First-principles data

crystal, symmetry, expt., theory, result
Al, Fm-3m, volume = 16.60 Å³/atom (diffraction), PET-OMat-S (machine-learned potential), mean atomic volume 16.4 Å3/atom
GaSbTe3, R3m, -, PBE+D3(BJ), formation energy -0.14 eV per atom